Computed values

Sr2CuAl [R3m], on the lattice of Sr2PtAl | PET-OMat-S (machine-learned potential) (remark: without LO-TO splitting) | highest Γ-point phonon frequency: 248 1/cm
ZrSe₂ [R-3m] | r2SCAN0 | calculated band-gap energy: 1.84 eV [measured: ZrSe2 (phase not stated): band gap 1.2 eV (single crystal, 298 K, indirect, E perpendicular to c, optical transmission)]
AcCuF6 [C2/m], at 7.5 GPa | PBEsol | magnetic moment per atom: 0.00 μB per atom
V₃B₄ [Immm], +2% strain along the [100] axis, no transverse cell relaxation | r2SCAN | mean nearest-neighbour (NN) spacing: 1.961 Å | shortest V–neighbor distance in the first coordination shell: 2.203 Å | longest V–neighbour distance in the first coordination sphere: 2.347 Å
Ag₂Al₂Se₃Te [C2], under biaxial strain of -3% in the (001) plane, other dimensions fixed | LDA | calculated smallest direct gap: 1.366 eV
AgAuAlAsS4 [P1] | r2SCAN (remark: doubtful) | directionally averaged hole effective mass (harmonic mean): 1.865 m_0
TiV₂Ru [F-43m] | AM05 | density of electronic states g(E) within roughly 0.2 eV on either side of the Fermi level: 1.129 states/eV per atom | Fermi-surface average of vF: 3.828 10⁵ m/s | GH: 74.48 GPa | Young's modulus E in the Hill approximation: 200.7 GPa | c11: 353.3 GPa | c12: 151.4 GPa
Ba2TaO4 [I4/mmm], at 6 GPa | HSE06 | lowest optical phonon frequency at Γ (imaginary shown as negative): 95.33 1/cm
FeRuSi₂ [P4/mmm] | r2SCAN | GH: 115.2 GPa | Young's modulus E in the Hill approximation: 302.1 GPa | largest normal-mode wavenumber at the simulation cell's Brillouin-zone center: 405.8 1/cm | ΔE_mix vs. Pm-3m FeSi and Pm-3m RuSi: 74.65 meV atom⁻¹ | polycrystalline Poisson's ratio ν (Hill average): 0.311 | longitudinal acoustic velocity (polycrystalline average): 7.372 km/s
BaSr2LaO4 [Cm] | r2SCAN | density of electronic states g(E) within roughly 0.4 eV on either side of the Fermi level: 0.220 states/eV per atom | largest normal-mode wavenumber at the simulation cell's Brillouin-zone center: 367.6 1/cm | ΔE_mix vs. C2/m Ba₃LaO₄ and C2/m Sr₃LaO₄: 2.270 meV atom⁻¹
PtRhB₂ [F222] | r2SCAN+SOC (remark: doubtful: it includes the strain energy of another functional's geometry) | ΔE_mix vs. I4/mmm PtB and I4/mmm RhB: -10.15 meV atom⁻¹
Hf₂Ti₃VN₆ [P-3m1] | PET-MAD-S 1.6 (machine-learned potential) | GH: 146.8 GPa | Young's modulus E in the Hill approximation: 368.0 GPa | c11: 424.4 GPa | c12: 138.8 GPa | c13: 175.0 GPa | c33: 411.8 GPa
FePdPt2 [P4/mmm], +0.75% uniaxial strain along [110] | PET-OMat-S (machine-learned potential) (remark: without LO-TO splitting) | highest Γ-point phonon frequency: 205 1/cm
Cr₂NiPtN [P4/mmm] | HISS | magnetic moment per atom: 1.70 μB per atom
orthorhombic CdP₂, (001) in-plane biaxial strain of +1.2% | HSE06 (remark: without LO-TO splitting) | highest Γ-point phonon frequency: 472 1/cm [measured: unstrained CdP2 (P43212): highest zone-centre phonon 465.7 cm⁻¹ (single crystal, infrared reflectance)]
Co₂NiGe₂ [R3m], uniaxial strain ∥ [11-20]: -0.8% | SevenNet-l3i5 (machine-learned potential) | lowest optical phonon frequency at Γ (imaginary shown as negative): 131.2 1/cm
CaGa4P4S [R3m] | r2SCAN | lowest optical phonon frequency at Γ (imaginary shown as negative): -29.77 1/cm | orientationally averaged electronic relative permittivity εr,∞: 8.280 | isotropically averaged refractive index n(λ → ∞): 2.877
Ti₄Cr [I4/m] | SevenNet-l3i5 (machine-learned potential) (remark: without LO-TO splitting) | highest Γ-point phonon frequency: 214 1/cm
Ir2CoNi [C2/m] | LDA | magnetic moment per atom: 0.51 μB per atom
Sb₂Te₃ [C2/m] | LDA | mean atomic volume: 32.1 Å^3/atom [measured: Sb2Te3 (R-3m): volume 31.97 Å³/atom (302 K, diffraction)]
Ba₂AuIn₃ [Cm], at p = 2 GPa | PET-OMat-S (machine-learned potential) | lowest optical phonon frequency at Γ (imaginary shown as negative): 48.32 1/cm
Sr₃Ga₃Ge₂SbO₁₄ [P321], (0001) in-plane biaxial strain of -1.5% | r2SCAN | strain component in the direction normal to (0001): 1.119 %
Sr₂SnO₄ [P2₁/m], at p = 4 GPa | DD-PBE0+SOC | calculated smallest direct gap: 5.473 eV [measured: Sr2SnO4 (Cmce) at ambient pressure: optical gap 4.6 eV (roughly, at an unstated temperature, by optical absorption)]
SeO2 [C2/c] | HSE06+D3(BJ) (remark: doubtful: it relaxed to a cell whose proportions differ from the given one's by over 8%; without LO-TO splitting) | highest Γ-point phonon frequency: 795 1/cm
1T-PdSe₂ | rVV10 | mean atomic volume: 21.0 Å^3/atom [measured: PdSe2 (Pbca): volume 21.20 Å³/atom (diffraction)]
La₃GaO [Pm-3m] | WC | mean atomic volume: 24.2 Å^3/atom
Ni₂In [Fd-3m] | MACE-MPA-0 (machine-learned potential) | longitudinal acoustic velocity (polycrystalline average): 4.305 km/s | polycrystalline transverse sound velocity: 2.030 km/s | Debye temperature from elastic wave velocities: 281.6 K
ZnHfO3 [R3c] | HSE06 | ΔHf: -2.73 eV/atom
KSmSe₂ [R-3m], at p = 0.5 GPa | CHGNet 0.3.0 (machine-learned potential) (remark: without LO-TO splitting) | highest Γ-point phonon frequency: 134 1/cm
MgCdSnSeS2 [Cm] | r2SCAN | directionally averaged hole effective mass (harmonic mean): 0.514 m_0 | ΔE_mix vs. P3m1 MgCdSnS₃ and P3m1 MgCdSnSe₃: 5.456 meV atom⁻¹
AgGa₃As₂S₂ [P-4m2], at the lattice parameters of AgGa₃As₂Se₂ | PET-MAD-S 1.6 (machine-learned potential) | lowest optical phonon frequency at Γ (imaginary shown as negative): 42.42 1/cm
SnSTe [C2/m] | PBEsol+SOC | density of electronic states g(E) within roughly 0.2 eV on either side of the Fermi level: 0.222 states/eV per atom